Relaxed structures from a DFT study of Ni on Nb's site in Nb2O5 (C2/c)

They can include metastable forms and reference structures, such as a clean host or a free molecule. Learned potentials proposed many of the starting structures, and made any amorphous part.

A periodic cell (Nb19NiO50, charge +2, net moment 3 μB), relaxed in DD-RSH-CAM with forces of up to 0.27 eV/Å left:
70
Lattice="6.3972 -7.3394 0.0298 -7.8231 -2.4465 5.3619 -4.9713 -7.3394 -5.4214" pbc="T T T"
O 1.331 -13.989 -4.654
Nb -1.149 -13.299 -4.136
Nb -3.671 -10.783 -3.973
Ni -3.195 -6.154 -3.578
O -1.714 -10.061 -3.382
O -1.739 -14.977 -3.347
O 2.187 -12.006 -2.79
O -4.237 -9.367 -2.849
O -0.763 -12.473 -2.627
O -7.171 -10.018 -2.592
O -0.714 -7.598 -2.57
O -3.264 -11.792 -2.122
O 3.206 -9.479 -2.026
O -3.187 -7.032 -1.852
Nb -4.105 -13.275 -1.426
Nb 2.217 -11.039 -1.354
Nb -1.357 -10.908 -1.376
Nb -7.84 -8.551 -1.41
Nb 2.181 -6.134 -1.428
O 0.413 -10.357 -1.324
O -6.043 -7.926 -1.326
Nb -1.356 -6.091 -1.284
O 0.416 -5.475 -1.308
O -5.978 -12.996 -1.245
Nb -4.224 -8.48 -1.226
O -8.802 -11.916 -0.752
O -2.598 -14.406 -0.68
O -2.416 -9.45 -0.683
O 3.952 -6.988 -0.659
O -2.401 -4.559 -0.664
O -4.887 -10.11 -0.166
O 1.52 -7.577 -0.091
O -4.869 -5.172 -0.13
O 1.49 -2.567 -0.083
O -5.865 -15.714 0.017
O -1.499 -12.007 0
O -7.961 -14.424 0.094
O -7.964 -9.527 0.083
O -1.454 -2.147 0.11
O -1.406 -7.073 0.183
O -3.979 -12.668 0.626
O -10.27 -10.088 0.613
O -3.93 -7.704 0.683
O 2.292 -5.154 0.746
O -3.927 -2.754 0.701
O -6.689 -11.69 1.328
Nb -8.443 -11.063 1.342
Nb -4.879 -11.086 1.318
Nb -2.121 -8.603 1.35
O -6.713 -6.767 1.28
Nb -8.525 -6.164 1.3
Nb -4.945 -6.149 1.34
Nb -2.226 -3.675 1.338
O -0.332 -9.224 1.353
Nb 1.441 -8.575 1.37
O -0.388 -4.23 1.371
O -3.171 -10.122 1.974
O -3.119 -5.22 2.039
O -9.376 -7.632 2.067
O -5.662 -9.557 2.485
O -5.626 -4.651 2.499
O 0.771 -7.065 2.627
O -8.55 -5.113 2.724
O -2.176 -7.631 2.827
O -4.657 -7.032 3.346
O -4.682 -2.111 3.358
Nb -2.884 -11.017 3.997
O -1.056 -10.417 3.959
Nb -2.855 -6.089 4.026
Nb -5.651 -3.659 3.952

A periodic cell (Nb19NiO50, charge +4, net moment 3 μB), relaxed in DD-RSH-CAM with forces of up to 0.67 eV/Å left:
70
Lattice="6.3972 -7.3394 0.0298 -7.8231 -2.4465 5.3619 -4.9713 -7.3394 -5.4214" pbc="T T T"
Nb -1.184 -13.357 -4.128
Nb -3.578 -10.767 -3.967
O 1.373 -13.241 -3.6
O -1.739 -10.115 -3.426
O -1.755 -15.025 -3.275
O 1.727 -12.156 -3.284
O -4.28 -9.388 -2.899
O -0.856 -12.493 -2.614
O -7.124 -10.148 -2.612
O -0.752 -7.614 -2.639
O -3.223 -6.981 -2.05
O -3.273 -11.803 -2.034
O 3.166 -9.556 -1.976
Nb -7.718 -8.773 -1.577
Nb -1.439 -10.965 -1.387
O 0.413 -10.408 -1.414
O -6.037 -7.937 -1.386
Nb 2.107 -6.17 -1.385
Nb -1.409 -6.146 -1.377
Nb -4.323 -13.23 -1.346
O -6.109 -12.884 -1.295
Nb -4.192 -8.427 -1.316
O 0.359 -5.51 -1.316
Nb 2.172 -10.755 -0.924
O -8.865 -12.005 -0.783
O -2.464 -9.457 -0.744
O -2.708 -14.501 -0.564
O 3.931 -7.037 -0.6
O -2.459 -4.555 -0.616
O -4.051 -14.954 -0.329
O -4.932 -10.069 -0.173
O -4.906 -5.207 -0.231
O 1.497 -7.602 -0.053
O 1.446 -2.659 -0.128
O -1.482 -11.999 0.038
O -7.999 -9.619 0.028
O -7.926 -14.538 0.092
O -1.478 -7.101 0.112
O -1.478 -2.225 0.155
O -10.221 -10.261 0.494
O -3.946 -12.567 0.636
O -3.963 -7.703 0.621
O 2.286 -5.194 0.732
O -4.024 -2.748 0.701
O -6.674 -11.749 1.312
Nb -8.396 -11.107 1.281
Nb -4.887 -11.006 1.308
O -0.401 -9.245 1.34
Ni -10.678 -8.653 1.345
Nb -2.191 -8.608 1.326
O -6.753 -6.758 1.255
Nb -4.983 -6.154 1.278
Nb -2.047 -3.9 1.263
Nb -8.515 -6.057 1.368
O -0.321 -4.401 1.429
Nb 1.267 -8.413 1.528
O -3.201 -10.115 2.027
O -3.148 -5.271 1.978
O -9.402 -7.522 2.154
O -5.716 -9.596 2.526
O -5.666 -4.678 2.457
O 0.692 -6.954 2.558
O -2.187 -7.631 2.79
O -8.506 -5.041 2.801
O -4.695 -7.082 3.335
O -4.709 -2.16 3.276
Nb -5.69 -3.686 3.919
Nb -2.98 -6.199 4.021
Nb -2.855 -10.991 4.093
O -7.466 -3.016 4.095

A periodic cell (Nb19NiO50, charge +5, net moment 2 μB), relaxed in HSE06 with forces of up to 0.30 eV/Å left:
70
Lattice="6.3972 -7.3394 0.0298 -7.8231 -2.4465 5.3619 -4.9713 -7.3394 -5.4214" pbc="T T T"
Nb -1.17 -13.344 -4.118
Nb -3.581 -10.731 -3.996
Ni -2.903 -6.286 -3.918
O 1.323 -13.371 -3.717
O -1.738 -10.115 -3.428
O 1.79 -12.351 -3.29
O -1.737 -15.027 -3.247
O -4.301 -9.349 -2.932
O -0.846 -12.487 -2.586
O -7.043 -10.221 -2.589
O -0.722 -7.624 -2.601
O -3.304 -11.733 -2.058
O 3.184 -9.549 -1.993
O -3.211 -6.986 -2.036
Nb -7.661 -8.847 -1.618
Nb -4.381 -13.08 -1.362
O -6.157 -12.751 -1.359
Nb -1.415 -10.948 -1.376
O 0.407 -10.354 -1.402
O -6.03 -7.906 -1.368
Nb -1.392 -6.166 -1.37
Nb 2.092 -6.145 -1.384
Nb -4.202 -8.444 -1.302
O 0.357 -5.448 -1.339
Nb 2.177 -10.742 -0.926
O -8.88 -11.965 -0.797
O -2.453 -9.452 -0.734
O -2.827 -14.564 -0.633
O 3.941 -7.011 -0.589
O -2.453 -4.55 -0.646
O -4.024 -15.012 -0.347
O -4.925 -5.211 -0.282
O -4.934 -10.103 -0.186
O 1.438 -2.652 -0.183
O -1.529 -12.025 0.047
O 1.487 -7.572 -0.039
O -7.918 -14.481 0.11
O -7.994 -9.59 0.053
O -1.447 -7.086 0.146
O -1.457 -2.214 0.182
O -10.224 -10.247 0.527
O -3.992 -12.639 0.605
O -3.957 -7.708 0.635
O 2.291 -5.177 0.739
O -4.01 -2.739 0.706
Nb -4.987 -6.142 1.249
Nb -2.018 -3.939 1.22
O -6.674 -11.789 1.315
Nb -8.395 -11.101 1.287
Nb -4.906 -11.014 1.336
Nb -2.18 -8.615 1.35
O -6.769 -6.788 1.264
O -0.386 -9.273 1.358
Nb -8.496 -6.039 1.425
O -0.289 -4.448 1.402
Nb 1.264 -8.39 1.55
O -3.161 -5.281 1.939
O -3.185 -10.15 2.033
O -9.453 -7.549 2.096
O -5.674 -4.645 2.418
O -5.726 -9.589 2.518
O 0.663 -6.96 2.636
O -2.171 -7.637 2.823
O -8.45 -5.079 2.881
O -4.706 -7.061 3.335
O -4.672 -2.143 3.283
Nb -5.688 -3.67 3.906
Nb -3.011 -6.179 4.015
Nb -2.841 -10.956 4.118
O -1.065 -10.294 4.139

A periodic cell (Nb19NiO50, charge +4, net moment 1 μB), relaxed in HSE06 with forces of up to 0.33 eV/Å left:
70
Lattice="6.3972 -7.3394 0.0298 -7.8231 -2.4465 5.3619 -4.9713 -7.3394 -5.4214" pbc="T T T"
Nb -1.164 -13.363 -4.126
Nb -3.586 -10.775 -3.978
O 1.438 -13.233 -3.623
O -1.745 -10.127 -3.424
O -1.745 -15.035 -3.299
O 1.762 -12.118 -3.325
O -4.302 -9.386 -2.907
O -0.832 -12.506 -2.596
O -7.1 -10.155 -2.592
O -0.727 -7.628 -2.595
O -3.221 -6.978 -2.06
O -3.273 -11.807 -2.024
O 3.16 -9.548 -1.986
Nb -7.718 -8.764 -1.559
Nb -1.437 -10.961 -1.376
O 0.41 -10.384 -1.419
O -6.045 -7.883 -1.387
Nb 2.098 -6.159 -1.393
Nb -1.409 -6.142 -1.368
Nb -4.33 -13.231 -1.348
O -6.113 -12.841 -1.306
Nb -4.209 -8.419 -1.318
O 0.353 -5.462 -1.323
Nb 2.173 -10.758 -0.929
O -8.874 -11.98 -0.771
O -2.463 -9.451 -0.74
O -2.718 -14.53 -0.566
O 3.926 -7.027 -0.617
O -2.462 -4.548 -0.632
O -4.071 -14.989 -0.327
O -4.925 -5.216 -0.258
O -4.95 -10.076 -0.198
O 1.43 -2.673 -0.151
O 1.473 -7.617 -0.088
O -7.905 -14.523 0.098
O -1.474 -12.009 0.059
O -7.952 -9.611 0.053
O -1.466 -7.095 0.135
O -1.469 -2.212 0.169
O -10.233 -10.226 0.538
O -3.948 -12.582 0.637
O -3.966 -7.705 0.633
O 2.29 -5.205 0.737
O -4.015 -2.761 0.712
O -6.681 -11.78 1.311
Nb -8.406 -11.105 1.297
Nb -4.904 -11.013 1.301
O -0.392 -9.284 1.343
Ni -10.689 -8.691 1.334
Nb -2.183 -8.616 1.337
O -6.76 -6.797 1.261
Nb -4.992 -6.151 1.276
Nb -2.049 -3.892 1.269
Nb -8.517 -6.073 1.369
O -0.32 -4.43 1.425
Nb 1.273 -8.42 1.513
O -3.2 -10.131 2.024
O -3.154 -5.273 1.972
O -9.436 -7.564 2.12
O -5.733 -9.578 2.499
O 0.677 -6.959 2.547
O -5.674 -4.663 2.459
O -2.172 -7.637 2.811
O -8.498 -5.074 2.827
O -4.696 -7.067 3.336
O -4.691 -2.145 3.283
Nb -5.69 -3.663 3.934
Nb -2.983 -6.178 4.023
Nb -2.853 -10.982 4.09
O -1.07 -10.315 4.131

A periodic cell (Nb19NiO50, charge +3, net moment 4 μB), relaxed in HSE06 with forces of up to 0.24 eV/Å left:
70
Lattice="6.3972 -7.3394 0.0298 -7.8231 -2.4465 5.3619 -4.9713 -7.3394 -5.4214" pbc="T T T"
Nb -1.137 -13.367 -4.119
Nb -3.59 -10.791 -3.997
O 1.593 -12.97 -3.533
O -1.745 -10.17 -3.412
O -1.746 -15.025 -3.343
O 1.898 -11.867 -3.186
O -4.293 -9.411 -2.906
O -0.795 -12.522 -2.587
O -7.081 -10.16 -2.607
O -0.764 -7.604 -2.63
O -3.27 -11.833 -2.026
O 3.131 -9.535 -1.995
O -3.227 -6.998 -2.046
Nb -7.727 -8.771 -1.554
Nb -4.327 -13.247 -1.355
Nb -1.447 -10.967 -1.379
O 0.394 -10.361 -1.375
O -6.037 -7.85 -1.44
Nb 2.078 -6.166 -1.384
Nb -1.45 -6.137 -1.369
O -6.107 -12.846 -1.319
Nb -4.246 -8.421 -1.322
O 0.335 -5.48 -1.338
Nb 2.161 -10.752 -0.93
O -8.843 -12.024 -0.779
O -2.449 -9.466 -0.732
O -2.707 -14.527 -0.578
O 3.917 -7.039 -0.626
O -2.486 -4.55 -0.639
O -4.06 -15 -0.358
O -4.947 -10.059 -0.193
O -4.946 -5.195 -0.219
O 1.393 -2.775 -0.201
O 1.453 -7.631 -0.098
O -7.818 -9.58 0.029
O -7.85 -14.571 0.097
O -1.489 -12.021 0.055
O -1.473 -7.097 0.124
O -1.483 -2.219 0.149
O -10.221 -10.37 0.491
O -3.974 -12.586 0.635
O -3.977 -7.697 0.633
O 2.307 -5.222 0.735
O -4.014 -2.764 0.725
O -6.731 -11.739 1.262
Nb -8.521 -11.077 1.258
Nb -4.973 -11.031 1.292
Ni -10.671 -8.746 1.274
Nb -2.213 -8.638 1.325
O -6.773 -6.789 1.284
Nb -5.008 -6.13 1.315
Nb -2.055 -3.891 1.279
O -0.401 -9.279 1.351
Nb -8.54 -6.076 1.377
O -0.324 -4.441 1.411
Nb 1.271 -8.437 1.509
O -3.208 -10.134 2.027
O -3.137 -5.288 1.975
O -9.482 -7.537 2.121
O -5.732 -9.581 2.504
O 0.677 -6.972 2.538
O -5.631 -4.671 2.524
O -2.167 -7.648 2.797
O -8.504 -5.062 2.824
O -4.667 -2.137 3.291
O -4.688 -7.088 3.351
Nb -2.966 -6.213 4.025
Nb -5.686 -3.642 4.025
Nb -2.859 -10.975 4.077
O -1.075 -10.313 4.142

A periodic cell (Nb19NiO50, charge +2, net moment 1 μB), relaxed in HSE06 with forces of up to 0.28 eV/Å left:
70
Lattice="6.3972 -7.3394 0.0298 -7.8231 -2.4465 5.3619 -4.9713 -7.3394 -5.4214" pbc="T T T"
O 1.428 -13.931 -4.6
Nb -1.124 -13.312 -4.128
Nb -3.672 -10.8 -3.989
Ni -3.197 -6.179 -3.619
O -1.725 -14.989 -3.356
O -1.725 -10.077 -3.385
O -4.261 -9.362 -2.876
O 2.213 -12.023 -2.812
O -0.745 -12.487 -2.6
O -7.155 -10.036 -2.568
O -0.695 -7.616 -2.533
O -3.262 -11.791 -2.111
O 3.197 -9.467 -2.022
O -3.186 -7.021 -1.885
Nb -4.115 -13.277 -1.423
Nb 2.219 -11.04 -1.368
Nb -1.36 -10.913 -1.365
Nb -7.836 -8.542 -1.406
Nb 2.177 -6.124 -1.425
O -5.986 -12.956 -1.254
O 0.413 -10.34 -1.333
O -6.044 -7.884 -1.343
Nb -1.357 -6.081 -1.288
O 0.413 -5.433 -1.306
Nb -4.23 -8.477 -1.246
O -8.816 -11.894 -0.75
O -2.598 -14.405 -0.679
O -2.423 -9.446 -0.693
O 3.962 -6.976 -0.655
O -2.403 -4.549 -0.666
O -4.912 -10.111 -0.188
O -4.892 -5.182 -0.151
O 1.501 -7.589 -0.112
O 1.474 -2.595 -0.114
O -5.839 -15.652 -0.013
O -1.494 -12.008 0.033
O -7.951 -14.399 0.116
O -7.951 -9.516 0.106
O -1.434 -2.138 0.133
O -1.409 -7.069 0.195
O -3.986 -12.68 0.632
O -10.265 -10.066 0.642
O -3.936 -7.708 0.679
O -3.927 -2.766 0.698
O 2.299 -5.171 0.757
O -6.696 -11.719 1.324
Nb -4.893 -11.088 1.31
O -0.336 -9.261 1.342
O -6.725 -6.806 1.28
Nb -8.531 -6.177 1.306
Nb -4.956 -6.157 1.333
Nb -2.219 -3.681 1.344
Nb -8.453 -11.064 1.355
Nb -2.123 -8.605 1.356
Nb 1.435 -8.587 1.363
O -0.385 -4.281 1.372
O -3.173 -10.134 1.968
O -3.125 -5.232 2.032
O -9.403 -7.668 2.061
O -5.676 -9.542 2.47
O -5.639 -4.639 2.487
O 0.756 -7.075 2.619
O -2.169 -7.64 2.849
O -8.544 -5.139 2.752
O -4.659 -7.018 3.355
O -4.677 -2.1 3.359
Nb -2.878 -11.008 4.005
O -1.06 -10.388 3.964
Nb -2.86 -6.074 4.03
Nb -5.65 -3.647 3.953

A periodic cell (Nb19NiO50, charge +1), relaxed in HSE06 with forces of up to 0.30 eV/Å left:
70
Lattice="6.3972 -7.3394 0.0298 -7.8231 -2.4465 5.3619 -4.9713 -7.3394 -5.4214" pbc="T T T"
O 1.373 -14.005 -4.526
Nb -1.108 -13.314 -4.126
Nb -3.665 -10.801 -3.994
Ni -3.175 -6.243 -3.621
O -1.718 -14.983 -3.396
O -1.726 -10.106 -3.371
O -4.247 -9.37 -2.867
O 2.213 -12.045 -2.81
O -0.737 -12.501 -2.592
O -7.126 -10.022 -2.588
O -0.715 -7.598 -2.541
O -3.258 -11.802 -2.105
O 3.175 -9.466 -2.054
O -3.169 -7.02 -1.868
Nb -4.102 -13.282 -1.415
Nb 2.222 -11.055 -1.376
Nb -1.355 -10.899 -1.376
Nb -7.813 -8.539 -1.412
O -6.015 -7.829 -1.395
Nb 2.173 -6.123 -1.415
O -5.974 -12.955 -1.254
O 0.42 -10.344 -1.337
Nb -1.362 -6.09 -1.283
O 0.413 -5.433 -1.316
Nb -4.25 -8.476 -1.23
O -8.797 -11.904 -0.762
O -2.593 -14.4 -0.672
O -2.399 -9.435 -0.687
O 3.961 -6.98 -0.668
O -2.407 -4.543 -0.672
O -4.901 -10.082 -0.178
O 1.451 -2.682 -0.153
O 1.493 -7.593 -0.117
O -4.896 -5.161 -0.127
O -1.502 -12.003 0.024
O -5.882 -15.711 0.08
O -7.929 -14.41 0.113
O -7.783 -9.473 0.077
O -1.448 -2.144 0.102
O -1.395 -7.053 0.204
O -4.006 -12.678 0.635
O -10.234 -10.163 0.585
O -3.935 -7.684 0.686
O -3.929 -2.764 0.701
O 2.308 -5.183 0.752
O -6.758 -11.669 1.252
Nb -4.999 -11.111 1.308
Nb -8.621 -10.983 1.301
O -0.341 -9.252 1.343
O -6.728 -6.783 1.287
Nb -8.546 -6.17 1.295
Nb -2.208 -3.679 1.335
Nb -2.152 -8.619 1.361
Nb 1.429 -8.593 1.363
Nb -4.97 -6.113 1.376
O -0.386 -4.287 1.375
O -3.169 -10.123 1.977
O -9.409 -7.66 2.041
O -3.104 -5.228 2.035
O -5.678 -9.546 2.479
O 0.764 -7.08 2.624
O -5.598 -4.628 2.558
O -8.552 -5.131 2.745
O -2.162 -7.637 2.849
O -4.65 -7.026 3.363
O -4.647 -2.085 3.359
Nb -2.879 -11 3.978
O -1.058 -10.381 3.979
Nb -2.842 -6.077 4.031
Nb -5.638 -3.598 4.049

A periodic cell (Nb19NiO50, charge -5), relaxed in HSE06 with forces of up to 0.14 eV/Å left:
70
Lattice="6.3972 -7.3394 0.0298 -7.8231 -2.4465 5.3619 -4.9713 -7.3394 -5.4214" pbc="T T T"
Nb -0.574 -13.584 -4.143
O -5.336 -6.866 -4.059
Nb -3.551 -11.099 -4.024
Ni -3.475 -6.14 -3.878
O -1.702 -15.035 -3.378
O -1.739 -10.107 -3.418
O 2.12 -11.95 -2.8
O -4.253 -9.509 -2.842
O -0.736 -12.499 -2.615
O -7.106 -10.047 -2.611
O -0.744 -7.587 -2.586
O -3.238 -11.856 -2.083
O 3.107 -9.454 -2.021
O -3.249 -7.022 -1.991
Nb -1.488 -11.107 -1.456
O -6.067 -12.755 -1.428
O 0.308 -10.344 -1.376
Nb -7.809 -8.512 -1.41
Nb -4.192 -8.518 -1.365
O -6.024 -7.887 -1.361
Nb -1.435 -6.031 -1.396
Nb 2.093 -10.99 -1.349
Nb 2.18 -6.141 -1.27
O 0.302 -5.447 -1.313
Nb -4.389 -13.618 -1.202
O -2.392 -14.342 -0.692
O -8.783 -11.904 -0.731
O -2.462 -9.465 -0.717
O -2.467 -4.535 -0.698
O 3.984 -6.928 -0.607
O -4.944 -14.964 -0.22
O -4.949 -10.049 -0.135
O 1.447 -7.634 -0.123
O -4.952 -5.134 -0.101
O 1.456 -2.696 -0.076
O -7.822 -14.39 0.102
O -1.46 -11.979 0.103
O -7.801 -9.497 0.077
O -1.471 -7.074 0.104
O -1.486 -2.18 0.099
O -10.257 -10.187 0.576
O -3.967 -12.57 0.652
O -3.97 -7.661 0.693
O 2.381 -5.209 0.66
O -3.962 -2.769 0.708
O -6.763 -11.655 1.283
Nb -8.642 -11 1.276
Nb -5.008 -11.033 1.349
O -0.354 -9.232 1.338
Nb -2.147 -8.578 1.275
O -6.747 -6.788 1.341
Nb -8.571 -6.179 1.286
O -0.385 -4.331 1.311
Nb -2.186 -3.666 1.302
Nb 1.437 -8.55 1.423
Nb -4.98 -6.117 1.411
O -3.149 -10.112 1.99
O -9.492 -7.652 1.998
O -3.127 -5.205 1.976
O -5.637 -9.511 2.534
O 0.776 -7.072 2.557
O -5.628 -4.636 2.605
O -2.125 -7.608 2.774
O -8.542 -5.149 2.756
O -4.589 -6.963 3.334
O -4.628 -2.103 3.374
Nb -2.877 -11.024 3.951
O -1.021 -10.304 4.009
Nb -2.908 -6.094 4.016
Nb -5.706 -3.576 4.126

A periodic cell (Nb19NiO50, charge +5), relaxed in DD-RSH-CAM with forces of up to 0.31 eV/Å left:
70
Lattice="6.3972 -7.3394 0.0298 -7.8231 -2.4465 5.3619 -4.9713 -7.3394 -5.4214" pbc="T T T"
Nb -1.202 -13.445 -4.014
Nb -3.514 -10.72 -3.978
O 1.89 -12.334 -3.944
Ni -2.972 -6.356 -3.934
O -1.714 -10.162 -3.374
O -1.771 -15.056 -3.197
O -4.262 -9.395 -2.884
O -0.75 -12.547 -2.571
O -7.071 -10.279 -2.592
O -0.813 -7.588 -2.612
O -3.277 -11.797 -2.057
O 3.161 -9.558 -1.964
O -3.279 -6.981 -1.991
Nb -7.659 -8.907 -1.575
O 0.392 -10.379 -1.355
O -6.021 -7.95 -1.403
Nb -1.452 -6.172 -1.364
Nb -4.347 -13.116 -1.338
O -6.141 -12.827 -1.313
Nb -1.424 -10.968 -1.348
Nb -4.222 -8.45 -1.274
Nb 2.07 -6.134 -1.298
O 0.332 -5.503 -1.325
Nb 2.15 -10.757 -0.901
O -8.815 -12.045 -0.721
O -2.45 -9.485 -0.699
O -2.736 -14.543 -0.623
O -2.483 -4.559 -0.593
O 4.015 -7.002 -0.513
O -3.917 -15.003 -0.358
O -4.954 -5.185 -0.187
O 1.405 -2.783 -0.21
O -4.921 -10.082 -0.102
O -1.554 -12.05 0.049
O -7.837 -9.594 0.059
O 1.526 -7.528 0.057
O -1.496 -7.093 0.142
O -7.75 -14.489 0.245
O -1.462 -2.204 0.171
O -6.578 -15.186 0.412
O -10.228 -10.383 0.505
O -4.011 -12.635 0.625
O -3.98 -7.692 0.678
O -4.045 -2.717 0.701
O 2.378 -5.159 0.756
Nb -1.907 -3.787 1.138
O -6.73 -11.703 1.319
Nb -8.517 -11.044 1.268
O -6.824 -6.773 1.29
Nb -5.089 -6.136 1.308
Nb -4.996 -11.03 1.384
O -0.421 -9.232 1.36
Nb -2.24 -8.6 1.363
O -0.253 -4.414 1.392
Nb -8.585 -6.047 1.457
Nb 1.233 -8.442 1.59
O -3.094 -5.287 1.999
O -3.189 -10.143 2.112
O -9.53 -7.511 2.146
O -5.689 -9.602 2.632
O -5.576 -4.705 2.561
O 0.674 -6.995 2.684
O -2.154 -7.692 2.869
O -8.479 -5.065 2.885
O -4.679 -2.175 3.325
O -4.654 -7.085 3.4
Nb -3.002 -6.018 3.716
Nb -2.857 -10.898 4.053
O -1.08 -10.325 4.148
Nb -5.7 -3.674 4.067

A periodic cell (Nb19NiO50, charge +4, net moment 1 μB), relaxed in DD-RSH-CAM with forces of up to 0.36 eV/Å left:
70
Lattice="6.3972 -7.3394 0.0298 -7.8231 -2.4465 5.3619 -4.9713 -7.3394 -5.4214" pbc="T T T"
Nb -1.175 -13.346 -4.111
Nb -3.566 -10.724 -4.017
Ni -2.8 -6.369 -3.973
O 1.312 -13.418 -3.607
O -1.731 -10.136 -3.415
O -1.738 -15.004 -3.273
O 1.748 -12.362 -3.312
O -4.265 -9.362 -2.921
O -0.786 -7.573 -2.676
O -0.869 -12.485 -2.587
O -7.042 -10.212 -2.631
O -3.32 -11.737 -2.064
O 3.152 -9.555 -2.005
O -3.21 -6.993 -2.011
Nb -7.652 -8.847 -1.624
Nb -4.368 -13.074 -1.358
O -6.142 -12.784 -1.368
Nb -1.422 -10.94 -1.394
O 0.406 -10.387 -1.387
O -6.003 -7.908 -1.417
Nb 2.078 -6.16 -1.358
Nb -1.43 -6.15 -1.371
Nb -4.205 -8.444 -1.303
O 0.346 -5.495 -1.35
Nb 2.176 -10.739 -0.909
O -8.837 -12.021 -0.785
O -2.439 -9.452 -0.731
O -2.764 -14.522 -0.639
O 3.93 -7.031 -0.585
O -2.468 -4.55 -0.639
O -3.936 -14.988 -0.347
O -4.913 -10.077 -0.158
O -4.921 -5.177 -0.216
O 1.399 -2.767 -0.232
O -1.561 -12.02 0.015
O -7.837 -9.567 -0.004
O 1.48 -7.562 -0.011
O -7.889 -14.532 0.105
O -1.461 -7.078 0.119
O -1.484 -2.233 0.136
O -10.213 -10.377 0.465
O -4.022 -12.623 0.592
O -3.959 -7.683 0.64
O 2.302 -5.178 0.737
O -4.026 -2.719 0.704
Nb -8.502 -11.049 1.219
Nb -2.01 -3.939 1.234
O -6.718 -11.713 1.265
Nb -4.974 -11.016 1.336
Nb -2.228 -8.613 1.341
O -6.773 -6.728 1.286
Nb -4.992 -6.099 1.311
O -0.404 -9.219 1.359
Nb -8.512 -6.02 1.411
O -0.283 -4.424 1.402
Nb 1.252 -8.389 1.572
O -3.123 -5.285 1.948
O -3.2 -10.125 2.043
O -9.474 -7.487 2.104
O -5.591 -4.666 2.522
O -5.72 -9.602 2.553
O 0.68 -6.968 2.664
O -2.174 -7.637 2.804
O -8.474 -5.03 2.839
O -4.665 -2.137 3.293
O -4.689 -7.093 3.355
Nb -2.995 -6.216 4.026
Nb -5.682 -3.644 4.024
Nb -2.855 -10.954 4.103
O -1.072 -10.319 4.153

A periodic cell (Nb19NiO50, charge +3, net moment 2 μB), relaxed in DD-RSH-CAM with forces of up to 0.46 eV/Å left:
70
Lattice="6.3972 -7.3394 0.0298 -7.8231 -2.4465 5.3619 -4.9713 -7.3394 -5.4214" pbc="T T T"
O 1.342 -13.943 -4.612
Nb -1.127 -13.306 -4.135
Nb -3.608 -10.772 -3.993
Ni -3.162 -6.189 -3.564
O -1.719 -10.073 -3.395
O -1.743 -14.961 -3.342
O -4.224 -9.372 -2.863
O 2.203 -12.005 -2.779
O -0.715 -12.463 -2.638
O -7.179 -10.008 -2.609
O -0.722 -7.603 -2.571
O -3.236 -11.804 -2.108
O 3.159 -9.533 -2.019
O -3.196 -7.038 -1.841
Nb -4.112 -13.257 -1.397
Nb -1.382 -10.923 -1.375
Nb -7.835 -8.551 -1.422
Nb 2.198 -6.134 -1.428
O -5.981 -12.976 -1.268
O 0.422 -10.337 -1.313
O -6.043 -7.924 -1.342
Nb -1.357 -6.077 -1.266
O 0.419 -5.495 -1.291
Nb -4.233 -8.483 -1.249
Nb 2.194 -10.864 -1.103
O -8.824 -11.906 -0.782
O -2.607 -14.403 -0.673
O -2.421 -9.472 -0.691
O 3.951 -7.001 -0.668
O -2.384 -4.551 -0.615
O -4.896 -10.122 -0.175
O -4.873 -5.203 -0.191
O 1.507 -7.587 -0.08
O 1.487 -2.59 -0.116
O -5.929 -15.681 -0.023
O -1.508 -12.002 0.007
O -7.981 -14.407 0.065
O -7.963 -9.524 0.078
O -1.465 -2.165 0.1
O -1.42 -7.095 0.185
O -3.994 -12.685 0.622
O -10.266 -10.094 0.593
O -3.944 -7.72 0.679
O 2.309 -5.163 0.75
O -3.957 -2.775 0.663
O -6.695 -11.69 1.312
Nb -4.892 -11.073 1.312
Nb -8.438 -11.048 1.336
Nb -2.137 -8.604 1.347
O -6.721 -6.76 1.264
Nb -8.532 -6.175 1.296
Nb -4.945 -6.163 1.313
Nb -2.129 -3.707 1.344
O -0.344 -9.231 1.358
Nb 1.388 -8.501 1.423
O -0.343 -4.261 1.421
O -3.183 -10.142 1.988
O -3.113 -5.221 2.017
O -9.384 -7.631 2.096
O -5.662 -9.574 2.496
O -5.616 -4.639 2.455
O 0.75 -7.066 2.634
O -8.569 -5.114 2.72
O -2.185 -7.639 2.825
O -4.667 -7.027 3.317
O -4.678 -2.112 3.343
Nb -5.608 -3.678 3.926
Nb -2.828 -11.008 3.991
Nb -2.858 -6.086 3.997
O -7.444 -3.084 3.951
